Computed values

When unstrained InS (Pnnm) is measured, the band gap is 1.9 eV (single crystal, 300 K, optical measurements). At the PBE0 level, InS [#194] (cell parameters taken from InSe) shows a theoretical band gap of 1.92 eV.
At the DFT-HSE06 level, a free-standing 2D crystal of Sc2Te3 shows a theoretical band gap of 1.31 eV.
When unstrained MoN (P63mc) is measured, the band gap is 0 eV (a metal, no gap). At the DFT-PBE level, δ-MoN [#186] (ε_biax = +2.4% in the (0001) plane, all other strains zero) shows a theoretical band gap of 0.00 eV.
According to rev-vdW-DF2, HfZr3S8 [#121] has a theoretical band gap of 0.95 eV.
According to DFT-r2SCAN, HfTaVN3 [#156] has a theoretical band gap of 0.00 eV.
At the HSE06@PBE level, MgCaCl2Br2 [#8] shows a theoretical band gap of 5.78 eV.
According to HSE06@PBE, Pb2Nb2O7 [Fd-3m] (-0.8% biaxial strain in the (001) plane) has a theoretical band gap of 2.48 eV.
According to DFT-PBE, Cu4VO4 [#82] has a theoretical band gap of 0.00 eV.